[DFT (PBEsol)] T1-phase NbNaO3, -4.5% isotropic strain within the (001) plane: lattice constant a = 7.373 Å, lattice constant b = 7.455 Å, lattice constant c = 7.988 Å, density = 4.959 g/cm³, mean distance to the nearest neighbour = 2.029 Å, shortest distance from Na to its first shell of neighbours = 2.289 Å [experiment: unstrained NbNaO3 (orthorhombic, Pbcm): density 4.55 g/cm³]
[DFT (PBE)] CsLaTi2O6 (space group P4/mmm): lattice constant a = 4.028 Å, lattice constant c = 7.926 Å, density = 5.985 g/cm³, mean distance to the nearest neighbour = 2.152 Å
[r2SCAN+D3(BJ)] LiCH3O3 (space group Pna21): lattice constant a = 9.895 Å, lattice constant c = 4.779 Å, density = 1.576 g/cm³, mean distance to the nearest neighbour = 1.197 Å, shortest distance from O to its first shell of neighbours = 0.980 Å, longest distance from O to its first shell of neighbours = 1.257 Å [experiment: a = 9.974, b = 6.41, c = 4.833 Å (single crystal, 110 K, high-resolution single-crystal X-ray diffraction, on the paper's own axes)]
[PBE+D3(BJ)] Sn2S3Te (space group P3m1): lattice constant a = 3.742 Å, lattice constant c = 12.08 Å, density = 5.228 g/cm³, mean distance to the nearest neighbour = 2.656 Å
[PBE+D3(BJ)] AlCl3 (space group C2/m), +2% isotropic strain within the (001) plane: lattice constant a = 6.050 Å, lattice constant b = 10.47 Å, lattice constant c = 6.135 Å, density = 2.405 g/cm³, mean distance to the nearest neighbour = 2.344 Å, shortest distance from Cl to its first shell of neighbours = 2.343 Å [experiment: AlCl3 (C2/m): a = 5.914, b = 10.234, c = 6.148 Å (diffraction structure refinement, on the paper's own axes); unstrained AlCl3 (D015, C2/m): density 2.44 g/cm³]
[PBE+U] Rh5Y6Gd2C12 (space group C2/m): lattice constant a = 27.96 Å, lattice constant b = 3.592 Å, lattice constant c = 7.436 Å, β of the conventional cell = 93.60 °
[DFT (r2SCAN)] TiZrGe2 (space group Cmmm), at 5 GPa: lattice constant a = 3.806 Å, lattice constant b = 4.781 Å, lattice constant c = 7.463 Å, density = 6.955 g/cm³, mean distance to the nearest neighbour = 2.629 Å
[DFT (r2SCAN)] MgCdC2S6 (space group R-3): lattice constant a = 5.940 Å, lattice constant c = 18.88 Å, density = 3.049 g/cm³, mean distance to the nearest neighbour = 1.893 Å, shortest distance from Mg to its first shell of neighbours = 2.589 Å, longest distance from Mg to its first shell of neighbours = 2.589 Å